First-principles data

Gd2AuAl6Si4 (R-3m) by PBE+U → net magnetization 1.1 μ_B/atom
Co4MnSbO8 (C2/m) by PBE+U → average volume per atom 11 A^3/atom
Na2TiMoO6 (R3), biaxial ε∥ = +3%, (0001) plane by DFT-PBEsol → strain along the (0001) plane normal -1.579 %
MgCdZn2S4 (P3m1), biaxial ε∥ = -0.5%, (0001) plane by MACE-MPA-0 (machine-learned potential) → E(ε) − E(0) 0.380 meV per atom, average in-plane stress (σxx + σyy)/2 (tensile > 0) -0.546 GPa
Co3Ni4Cu (P4mm) by DFT-PBE → average volume per atom 11 A^3/atom
ordered Ta0.4Nb0.6N (C2/m), under 12 GPa by DFT-PBEsol → average volume per atom 10 A^3/atom
Cs2AgBiCl6 (P4/mmm), under 6 GPa by DFT-PBE → average volume per atom 28 A^3/atom [measured: Cs2AgBiCl6 (Fm-3m) at ambient pressure: volume = 31.43 Å³/atom (293 K, diffraction)]
AuGaAlSb3 (Imm2) by DFT-PBEsol → average volume per atom 29 A^3/atom
CoCu (Cm) by DFT-PBE → net magnetization 0.8 μ_B/atom
dhcp La (P63/mmc) by revTPSS → average volume per atom 35 A^3/atom [measured: volume = 37.42 Å³/atom (diffraction)]
Hg4ZnSeTe4 (I-4) by SCAN (remark: doubtful: it includes the strain energy of another functional's geometry) → formation energy from the elements -0.2 eV atom⁻¹
ZrPtSe4 (P2/c), (100) in-plane biaxial strain of +1%, no out-of-plane cell relaxation by PBE+D3(BJ) → frequency of the lowest Γ-point optical mode (negative values denote imaginary frequencies) -46.58 1/cm